| crystal | space group | case | method | remark | result | lab value |
|---|---|---|---|---|---|---|
| La1 O3 | Cmcm, #63 | - | HSE06 | - | computed least direct gap 1.46 eV | - |
| Ag1 Al1 Ga1 | F-43m, #216 | - | r2SCAN | - | shear modulus 18 GPa; Young's modulus 49 GPa | - |
| Al1 Ge1 Te1 | R-3m, #166 | - | r2SCAN+rVV10 | - | density 4.46 g/cm³; energy above competing phases -36 meV/atom; cohesive energy 3.76 eV/atom | - |
| Ge1 S1 Se1 Sn1 | P21/m, #11 | - | r2SCAN+rVV10 | - | density 5.18 g/cm³; energy above competing phases 26 meV/atom; cohesive energy 3.69 eV/atom | - |
| Ba4In2Te2Se5 | P4/mbm | - | derived from AMSET without the carriers' screening of phonons (r2SCAN's bands fitted to HSE06's, with spin-orbit coupling), and from the phonons' Boltzmann equation (r2SCAN+rVV10) | - | peak figure of merit with holes at 900 K for the lattice scaled from 300 K 0.5 | - |
| Cu1 Te2 Tm1 | P2/m, #10 | - | r2SCAN | - | formation energy -1.0 eV/atom | - |
| Ac1 Cd2 | Imma, #74 | - | r2SCAN | - | logarithmic mean energy of the phonons that couple 6.8 meV; London penetration depth without defects in r2SCAN 75 nm; coherence length without defects in r2SCAN 153 nm; spread of the superconducting gap over the Fermi surface in r2SCAN 34 %; product of λ and the phonons' mean square energy in r2SCAN 45 meV² | - |
| Al2 Be1 O9 Ta2 | R-3c, #167 | - | HSE06 | - | net magnetic moment 0.0 μB/atom | - |
| Al1 Ge1 O3 | P21/c, #14 | - | G₀W₀@r2SCAN | - | complexity factor of the holes by G0W0 2.8; hole mass by G0W0, in the lightest direction 2.14 mₑ; hole mass by G0W0, in the heaviest direction 5.62 mₑ; assured complexity factor of the holes by G0W0 2.7; assured density-of-states mass of the holes by G0W0 5.44 mₑ | - |
| Al3 Be2 Mn2 Rh5 Se16 | P2/m, #10 | - | r2SCAN | - | formation energy -0.8 eV/atom | - |
| Bi2AsS2 | C2/m | - | strained cells' levels (r2SCAN, without spin-orbit coupling) | - | holes' deformation potential 1.3 eV | - |
| Ni1 O1 | Fm-3m, #225 | start: HSE06 | spin-polarised G₀W₀@HSE06 | - | margin from the conduction edge up to the lowest empty d level by G0W0 from HSE06 0.55 eV | - |
| MgMoN2 | P63/mmc | - | r2SCAN+rVV10 | - | shear modulus 206 GPa; Young's modulus 493 GPa | - |
| La2Cu2O5 | C2/c | - | r2SCAN+U | - | lead of parallel spins over the best other order -89 meV per magnetic atom | - |
| Zr3CuO | Cmcm | - | r2SCAN with the coupling to phonons | - | Sommerfeld coefficient γ in r2SCAN, with any correction for spin-orbit coupling 15.02 mJ/(mol K²) | - |
| Ca1 In1 Sn1 | P63mc, #186 | - | r2SCAN | - | net magnetic moment 0.0 μB/atom | - |
| Ag4 Nb3 O10 Sr2 | Cmmm, #65 | - | r2SCAN+rVV10, for the best-conducting or the mean polarisation | - | photon energy at which transitions between bands give an ε2 of 1 for the best-conducting or the mean polarisation 3.38 eV; energy of the lowest plasmon for the best-conducting or the mean polarisation 1.76 eV | - |
| Ca3 Cu2 O5 | Immm, #71 | - | Boltzmann equation in r2SCAN+U | without scattering by spins | ratio of the best direction's lattice thermal conductivity to the worst's at 300 K by the Boltzmann equation in r2SCAN+U 1.44; lattice thermal conductivity in its worst direction at 300 K by the Boltzmann equation in r2SCAN+U 6.01 W/(m K); mean lattice thermal conductivity in r2SCAN+U at 300 K 7.38 W/(m K) | - |
| Pt1 S1 Si1 | P213, #198 | temperature: 300 | Boltzmann equation in r2SCAN+rVV10 | - | mean lattice thermal conductivity at 300 K by the Boltzmann equation in r2SCAN 45.04 W/(m K); lattice thermal conductivity in its worst direction at 300 K by the Boltzmann equation in r2SCAN 45.04 W/(m K); ratio of the best direction's lattice thermal conductivity to the worst's at 300 K by the Boltzmann equation in r2SCAN 1.00; mean width of the phonons, as a share of their frequency, at 300 K by the Boltzmann equation in r2SCAN 0.23 %; share of the lattice thermal conductivity that is tunnelling between modes at 300 K by the Boltzmann equation in r2SCAN 0.16 % | - |
| Ac1 Ge3 Ni1 | I4mm, #107 | - | r2SCAN | - | phonon-limited resistivity at 300 K along the best direction in r2SCAN 10.66 μΩ cm; ratio of the highest to the lowest resistivity by direction in r2SCAN 3.56; phonon-limited resistivity at 77 K by Ziman's formula in r2SCAN 2.31 μΩ cm; rise of the phonon-limited resistivity with temperature at 300 K in r2SCAN 0.358 % per K; Drude lifetime of the electrons at 300 K in r2SCAN 15.7 fs; plasma energy in r2SCAN 4.71 eV | - |
| Ge1 O3 Sr1 | Pm-3m, #221 | - | r2SCAN | - | formation energy -2.4 eV/atom | - |
| Bi2 C3 O9 | Cm, #8 | - | HSE06 | - | computed band gap 4.3 eV | - |
| Hg4 Na1 Pd3 Tl1 | P6/mmm, #191 | - | r2SCAN | - | formation energy -0.2 eV/atom | - |
| Fe1 Sb2 | Pnnm, #58 | - | r2SCAN | - | volume 21 Å³/atom | volume = 20.32 Å³/atom (diffraction) |